When HgHf2Ti (P4/mmm) is calculated with PBEsol, the elastic tensor component C33 is 147.5 GPa, the elastic tensor component C44 is 74.45 GPa, the Poisson's ratio (Voigt–Reuss–Hill average) is 0.334, the longitudinal sound speed in the polycrystalline material is 3.745 km/s, the transverse acoustic velocity v_T in polycrystalline form is 1.871 km/s and the θ_D from elastic constants is 231.4 K. We ran PBEsol on AuGaO2 (R-3m) and found that its elastic tensor component C33 is 456.5 GPa, its elastic tensor component C44 is 28.90 GPa, its Poisson's ratio (Voigt–Reuss–Hill average) is 0.349, its longitudinal sound speed in the polycrystalline material is 4.940 km/s, its transverse acoustic velocity v_T in polycrystalline form is 2.378 km/s and its θ_D from elastic constants is 348.1 K. We ran PBEsol on V8Au (I4/mmm) and found that its elastic tensor component C33 is 300.1 GPa, its elastic tensor component C44 is 68.84 GPa, its Poisson's ratio (Voigt–Reuss–Hill average) is 0.345, its longitudinal sound speed in the polycrystalline material is 5.952 km/s, its transverse acoustic velocity v_T in polycrystalline form is 2.897 km/s and its θ_D from elastic constants is 408.4 K. When TiP2O6F2 (P-3) is calculated with LDA, the elastic tensor component C33 is 54.52 GPa, the elastic tensor component C44 is 25.68 GPa and the Poisson's ratio (Voigt–Reuss–Hill average) is 0.220. When TiRhAl5 (P4/mmm) is calculated with PBEsol, the elastic tensor component C33 is 221.0 GPa, the elastic tensor component C44 is 72.11 GPa, the Poisson's ratio (Voigt–Reuss–Hill average) is 0.262, the longitudinal sound speed in the polycrystalline material is 7.071 km/s, the transverse acoustic velocity v_T in polycrystalline form is 4.016 km/s and the θ_D from elastic constants is 529.0 K. When ordered MgHf0.5Zr0.5Au2 (P4/mmm) is calculated with PBEsol, the elastic tensor component C33 is 161.7 GPa, the elastic tensor component C44 is 57.58 GPa, the Poisson's ratio (Voigt–Reuss–Hill average) is 0.364, the longitudinal sound speed in the polycrystalline material is 3.836 km/s, the transverse acoustic velocity v_T in polycrystalline form is 1.772 km/s and the θ_D from elastic constants is 225.9 K. We ran PBEsol on SrPdAu4 (P-6m2) and found that its elastic tensor component C33 is 225.8 GPa, its elastic tensor component C44 is 39.74 GPa, its polarization-averaged intraband plasma energy is 4.697 eV, its Drude plasma frequency for light polarized in the basal plane is 4.567 eV, its c-axis unscreened plasma energy is 4.946 eV and its direction-averaged ρλ is 18.60 10⁻¹⁶ Ω m². We ran PBEsol on Ti2TaAl3 (P-3m1) and found that its elastic tensor component C33 is 293.0 GPa, its elastic tensor component C44 is 46.37 GPa, its polarization-averaged intraband plasma energy is 3.482 eV, its Drude plasma frequency for light polarized in the basal plane is 3.280 eV, its c-axis unscreened plasma energy is 3.853 eV and its direction-averaged ρλ is 16.05 10⁻¹⁶ Ω m². When NbGeP (P4/nmm) is calculated with PBEsol, the elastic tensor component C33 is 386.1 GPa, the elastic tensor component C44 is 47.25 GPa, the Poisson's ratio (Voigt–Reuss–Hill average) is 0.283, the longitudinal sound speed in the polycrystalline material is 6.359 km/s, the transverse acoustic velocity v_T in polycrystalline form is 3.499 km/s and the θ_D from elastic constants is 464.3 K. We ran PBEsol on Ca2Rh3Sb (R-3m) and found that its elastic tensor component C33 is 229.7 GPa, its elastic tensor component C44 is 41.35 GPa, its polarization-averaged intraband plasma energy is 3.315 eV, its Drude plasma frequency for light polarized in the basal plane is 2.937 eV, its c-axis unscreened plasma energy is 3.965 eV and its direction-averaged ρλ is 19.01 10⁻¹⁶ Ω m². We ran PBEsol on Mg4RhAg (P4/mmm) and found that its elastic tensor component C33 is 68.88 GPa, its elastic tensor component C44 is 61.90 GPa, its polarization-averaged intraband plasma energy is 5.766 eV, its Drude plasma frequency for light polarized in the basal plane is 6.012 eV, its c-axis unscreened plasma energy is 5.241 eV and its direction-averaged ρλ is 14.08 10⁻¹⁶ Ω m². When CuFeSb (P4/nmm) is calculated with PBEsol, the elastic tensor component C33 is 207.3 GPa, the elastic tensor component C44 is 48.54 GPa, the maximum spin magnetic moment on a single atom is 2.298 Bohr magnetons, the Poisson's ratio (Voigt–Reuss–Hill average) is 0.311, the longitudinal sound speed in the polycrystalline material is 4.580 km/s and the transverse acoustic velocity v_T in polycrystalline form is 2.397 km/s. Experiment gives it an ordered moment of 1.5 μB (for Fe, neutron powder diffraction). We ran vdW-DF3-opt1 on Ti2N2O (I4/mmm) and found that its elastic tensor component C33 is 253.3 GPa, its elastic tensor component C44 is 27.67 GPa and its Poisson's ratio (Voigt–Reuss–Hill average) is 0.394. We ran PBEsol on Sc3As2S (P-3m1) and found that its elastic tensor component C33 is 158.9 GPa, its elastic tensor component C44 is 81.26 GPa, its Poisson's ratio (Voigt–Reuss–Hill average) is 0.229, its longitudinal sound speed in the polycrystalline material is 6.243 km/s, its transverse acoustic velocity v_T in polycrystalline form is 3.701 km/s and its θ_D from elastic constants is 458.2 K. We ran PBEsol on TiNiGe (P4/nmm) and found that its elastic tensor component C33 is 320.1 GPa, its elastic tensor component C44 is 72.58 GPa, its polarization-averaged intraband plasma energy is 2.046 eV, its Drude plasma frequency for light polarized in the basal plane is 2.071 eV, its c-axis unscreened plasma energy is 1.995 eV and its direction-averaged ρλ is 28.32 10⁻¹⁶ Ω m². When Ca2PdZnP2 (P-6m2) is calculated with PBEsol, the elastic tensor component C33 is 69.22 GPa, the elastic tensor component C44 is 30.47 GPa, the polarization-averaged intraband plasma energy is 3.509 eV, the Drude plasma frequency for light polarized in the basal plane is 3.971 eV, the c-axis unscreened plasma energy is 2.325 eV and the direction-averaged ρλ is 20.68 10⁻¹⁶ Ω m².